When ordered Rb0.5K0.5MgF3 in Fm-3m, cubic is calculated with DFT (PBEsol), the shear modulus (Hill average) is 47.26 GPa, the Young's modulus (Hill average) is 116.9 GPa, the highest zone-centre vibration of the computed cell is 476.5 cm⁻¹, the energy of mixing from KMgF3 and RbMgF3 in the Pm-3m structure is 1.948 meV/atom, the Poisson's ratio (Hill average) is 0.237 and the longitudinal speed of sound in a polycrystal is 6.113 km/s.
We ran PET-OMAD-S (machine-learned potential) on TiSnS4 in I-4, tetragonal and found that its shear modulus (Hill average) is 8.69 GPa, its Young's modulus (Hill average) is 21.33 GPa, its elastic constant C11 is 21.46 GPa, its elastic constant C12 is 1.83 GPa, its elastic constant C13 is 14.11 GPa and its elastic constant C33 is 31.19 GPa.
We ran PET-OMAD-S (machine-learned potential) on Ba4SeS3 in Pm-3m and found that its shear modulus (Hill average) is 23.41 GPa, its Young's modulus (Hill average) is 59.58 GPa, its highest zone-centre vibration of the computed cell is 155.8 cm⁻¹, its energy of mixing from BaS and BaSe in the Fm-3m structure is 8.893 meV/atom, its Poisson's ratio (Hill average) is 0.273 and its longitudinal speed of sound in a polycrystal is 4.040 km/s.
We ran GFN1-xTB (tight binding) on ordered AlP0.5As0.5 in I-42d, tetragonal and found that its shear modulus (Hill average) is 33.82 GPa, its Young's modulus (Hill average) is 87.18 GPa, its elastic constant C11 is 98.26 GPa, its elastic constant C12 is 53.68 GPa, its elastic constant C13 is 54.60 GPa and its elastic constant C33 is 96.89 GPa.
When NbCo2Ga in P4/mmm, tetragonal is calculated with MACE-MPA-0 (machine-learned potential), the shear modulus (Hill average) is 69.41 GPa, the Young's modulus (Hill average) is 184.8 GPa, the elastic constant C11 is 252.7 GPa, the elastic constant C12 is 129.7 GPa, the elastic constant C13 is 156.2 GPa and the elastic constant C33 is 254.0 GPa.
When SrMg3O4 in Pm-3m, cubic is calculated with r2SCAN meta-GGA, the shear modulus (Hill average) is 94.02 GPa, the Young's modulus (Hill average) is 228.4 GPa, the Poisson's ratio (Hill average) is 0.214, the longitudinal speed of sound in a polycrystal is 8.132 km/s, the transverse speed of sound in a polycrystal is 4.903 km/s and the elastic Debye temperature is 706.6 K.
When wurtzite CdS in P63mc, hexagonal is calculated with DFT (PBEsol), the shear modulus (Hill average) is 17.18 GPa, the Young's modulus (Hill average) is 47.14 GPa, the elastic constant C11 is 85.59 GPa, the elastic constant C12 is 52.50 GPa and the elastic constant C13 is 45.23 GPa. When CdS (P63mc) is measured, the shear modulus is 15 GPa (hexagonal, 293 K, polycrystal average from single-crystal data), the Young's modulus is 42 GPa (hexagonal, polycrystal, 293 K), the C11 is 90.7 GPa, the C12 is 52.1 GPa (hexagonal (6mm), single crystal) and the C13 is 45.67 GPa (hexagonal, single crystal, 298 K).
When Mo in Im-3m, cubic (at 5 GPa) is calculated with PET-OMAD-S (machine-learned potential), the shear modulus (Hill average) is 97.52 GPa, the Young's modulus (Hill average) is 262.0 GPa, the elastic constant C11 is 451.0 GPa, the elastic constant C12 is 192.0 GPa, the elastic constant C44 is 80.56 GPa and the Poisson's ratio (Hill average) is 0.343. In experiments on Mo (Im-3m) at ambient pressure, the Young's modulus is 329 GPa (wire) and the Poisson's ratio is 0.32 (isotropic). In experiments on Mo (bcc, Im-3m) at ambient pressure, the shear modulus is 125.6 GPa (polycrystal, 293 K), the C11 is 460 GPa, the C12 is 176 GPa (single crystal, 298 K) and the C44 is 109.2 GPa (298 K).
We ran DFT (PBEsol) on GaAlN2 in R3m (+0.5% uniaxial strain along [1-100]) and found that its shear modulus (Hill average) is 111.1 GPa, its Young's modulus (Hill average) is 279.7 GPa, its energy relative to the unstrained cell is 0.224 meV/atom, its uniaxial stress, positive in tension is 1.490 GPa and its Poisson's ratio (Hill average) is 0.259.
When ordered ScAs0.5P0.5 in P4/mmm, tetragonal is calculated with DFT (PBEsol), the shear modulus (Hill average) is 61.68 GPa, the Young's modulus (Hill average) is 153.1 GPa, the highest zone-centre vibration of the computed cell is 294.6 cm⁻¹, the energy of mixing from ScAs and ScP in the Fm-3m structure is 12.12 meV/atom, the Poisson's ratio (Hill average) is 0.241 and the longitudinal speed of sound in a polycrystal is 6.489 km/s.
We ran PET-OMAD-S (machine-learned potential) on cubic Laves phase YAl2 and found that its shear modulus (Hill average) is 55.85 GPa, its Young's modulus (Hill average) is 134.0 GPa, its elastic constant C11 is 156.0 GPa, its elastic constant C12 is 33.66 GPa, its elastic constant C44 is 52.57 GPa and its Poisson's ratio (Hill average) is 0.200. Experimentally, YAl2 (Fd-3m) has a C11 of 171 GPa.
When AlB2-type TaB2 in P6/mmm is calculated with PET-OMAD-S (machine-learned potential), the shear modulus (Hill average) is 182.0 GPa, the Young's modulus (Hill average) is 445.2 GPa, the elastic constant C11 is 521.4 GPa, the elastic constant C12 is 123.1 GPa, the elastic constant C13 is 190.2 GPa and the elastic constant C33 is 373.0 GPa. In experiments on it, the shear modulus is 228 GPa (powder) and the Young's modulus is 478 GPa (ceramic, 298 K, extrapolated to zero porosity).
When CaMg2N2 in P-3m1 (-2.4% biaxial strain in the (0001) plane) is calculated with DFT (PBEsol), the shear modulus (Hill average) is 81.37 GPa, the Young's modulus (Hill average) is 199.9 GPa, the elastic constant C11 is 251.6 GPa, the elastic constant C12 is 90.56 GPa and the elastic constant C13 is 66.06 GPa.
We ran PET-OMAD-S (machine-learned potential) on AlN in Fm-3m and found that its shear modulus (Hill average) is 222.2 GPa, its Young's modulus (Hill average) is 515.2 GPa, its elastic constant C11 is 441.1 GPa, its elastic constant C12 is 157.6 GPa, its elastic constant C44 is 300.2 GPa and its highest zone-centre vibration of the computed cell is 724.9 cm⁻¹. Measurements on AlN (P63mc) find a shear modulus of 126 GPa (ceramic, hot-pressed). Measurements on AlN (phase not stated) find a Young's modulus of 310 GPa (ceramic, liquid-phase sintered).
When InN in F-43m is calculated with DFT (PBEsol), the shear modulus (Hill average) is 52.84 GPa, the Young's modulus (Hill average) is 140.2 GPa, the elastic constant C11 is 172.4 GPa, the elastic constant C12 is 116.3 GPa, the elastic constant C44 is 80.63 GPa and the highest zone-centre vibration of the computed cell is 560.6 cm⁻¹.
When PbSnSe2 in R-3m is calculated with DFT (PBEsol), the shear modulus (Hill average) is 31.58 GPa, the Young's modulus (Hill average) is 79.45 GPa, the elastic constant C11 is 94.73 GPa, the elastic constant C12 is 26.45 GPa, the elastic constant C13 is 42.58 GPa and the elastic constant C33 is 79.71 GPa.
We ran PET-OMAD-S (machine-learned potential) on NiCu2 in Immm, orthorhombic and found that its shear modulus (Hill average) is 60.99 GPa, its Young's modulus (Hill average) is 163.7 GPa, its Poisson's ratio (Hill average) is 0.342, its longitudinal speed of sound in a polycrystal is 5.190 km/s, its transverse speed of sound in a polycrystal is 2.545 km/s and its elastic Debye temperature is 383.6 K.
When cubic GaP is calculated with DFT (PBEsol), the shear modulus (Hill average) is 53.18 GPa, the Young's modulus (Hill average) is 131.9 GPa, the elastic constant C11 is 134.3 GPa, the elastic constant C12 is 59.98 GPa, the elastic constant C44 is 67.62 GPa and the highest zone-centre vibration of the computed cell is 359.4 cm⁻¹. In experiments on it, the shear modulus is 55.3 GPa (isotropic average of measured elastic constants), the Young's modulus is 140 GPa, the C11 is 141.2 GPa (zincblende, single crystal, 300 K, n-type, 1-8e16 cm-3), the C12 is 62.53 GPa (single crystal, 300 K) and the C44 is 70.33 GPa (single crystal, 300 K).
We ran PET-OMAD-S (machine-learned potential) on ordered CdSe0.5Te0.5 in R3m, rhombohedral and found that its shear modulus (Hill average) is 13.74 GPa, its Young's modulus (Hill average) is 37.36 GPa, its elastic constant C11 is 67.21 GPa, its elastic constant C12 is 34.46 GPa, its elastic constant C13 is 30.77 GPa and its elastic constant C33 is 73.35 GPa.
When WGeSi in I4mm, tetragonal is calculated with SevenNet-l3i5 (machine-learned potential), the shear modulus (Hill average) is 94.17 GPa, the Young's modulus (Hill average) is 246.6 GPa, the elastic constant C11 is 300.8 GPa, the elastic constant C12 is 235.0 GPa, the elastic constant C13 is 94.47 GPa and the elastic constant C33 is 494.8 GPa.
When rock-salt AgCl in Fm-3m is calculated with GFN1-xTB (tight binding), the shear modulus (Hill average) is 8.93 GPa, the Young's modulus (Hill average) is 25.58 GPa, the elastic constant C11 is 105.2 GPa, the elastic constant C12 is 42.25 GPa, the elastic constant C44 is 2.41 GPa and the Poisson's ratio (Hill average) is 0.433. In the lab, it shows a shear modulus of 7.1 GPa, a Young's modulus of 20 GPa, a C11 of 60.1 GPa (NaCl type, single crystal, 298 K), a C12 of 36.2 GPa (single crystal, 293 K, ultrasonic), a C44 of 6.25 GPa (single crystal, 293 K, ultrasonic) and a Poisson's ratio of 0.4 (face centered cubic).
We ran r2SCAN+rVV10 on β-PbF2 and found that its shear modulus (Hill average) is 24.50 GPa, its Young's modulus (Hill average) is 66.80 GPa, its elastic constant C11 is 116.3 GPa, its elastic constant C12 is 63.97 GPa and its elastic constant C44 is 23.44 GPa. Experimentally, it has a shear modulus of 22.7 GPa (β), a Young's modulus of 60.6 GPa (β), a C11 of 88.8 GPa (fluorite, single crystal), a C12 of 47.2 GPa (fluorite, single crystal) and a C44 of 24.54 GPa (cubic, single crystal, 300 K).
We ran DFT (PBEsol) on NaCl-type CaTe and found that its shear modulus (Hill average) is 25.34 GPa, its Young's modulus (Hill average) is 62.91 GPa, its elastic constant C11 is 93.98 GPa, its elastic constant C12 is 13.82 GPa and its elastic constant C44 is 18.48 GPa.
We ran DFT (PBEsol) on fergusonite LaNbO4 in C2/c, monoclinic and found that its shear modulus (Hill average) is 54.82 GPa, its Young's modulus (Hill average) is 144.1 GPa, its Poisson's ratio (Hill average) is 0.314, its longitudinal speed of sound in a polycrystal is 5.786 km/s and its transverse speed of sound in a polycrystal is 3.012 km/s.